DFT results

hcp Ag; GFN1-xTB (tight binding) (remark: without LO-TO splitting); highest optical phonon frequency at Γ 164 cm-1
ordered Sc0.4In0.2Al0.4N [C2/m, #12], +1% biaxial strain in the (010) plane; PBEsol; calculated direct gap Eg,dir 1.920 eV
Pb4Sn3Se7 [R-3m, #166]; r²SCAN; volume 28.3 A^3/atom
ordered Hg0.5Zn0.5S0.625Se0.375 [Cm, #8]; WC; volume 23.2 A^3/atom
ordered GaP0.25As0.75 [Amm2, #38], on the lattice of In4PAs3; GFN1-xTB (tight binding); lowest optical phonon frequency at Γ (imaginary shown as negative) 58.12 cm-1
nisbite (NiSb2); PBEsol; lowest optical phonon frequency at Γ (imaginary shown as negative) 87.00 cm-1
MgMnCr4O8 [I-4m2, #119]; r²SCAN; largest single-site spin moment (m_max) 4.440 Bohr magnetons
CrMoN2 [Cm, #8], -1.2% biaxial strain in the (100) plane; SCAN (remark: doubtful: the cells may differ in a second way, such as a distortion that only some of them made, so their differences needn't come from the stated change); density of states N(E) averaged over approximately EF ± 0.4 eV 0.456 states/eV per atom
HfNbO4 [P2_1/c, #14]; PBEsol; average nearest-neighbor distance at the 6-coordinate Nb site 2.037 Å
Pb2SnTiO6 [Pmm2, #25], +2.25% shear strain between [100] and [010]; PBE (remark: doubtful); orientationally averaged effective hole mass (harmonic average) 0.681 m0
AlB2-type MgB2, +4.5% uniaxial strain along [1-100]; PBE; volume 9.9 A^3/atom [lab value: unstrained MgB2 (P6/mmm): volume = 9.68 Å³/atom (diffraction)]
ordered CoPtGe0.5Si1.5 [Pm, #6]; PBEsol; average nearest-neighbor distance at the 10-coordinate Pt site 2.633 Å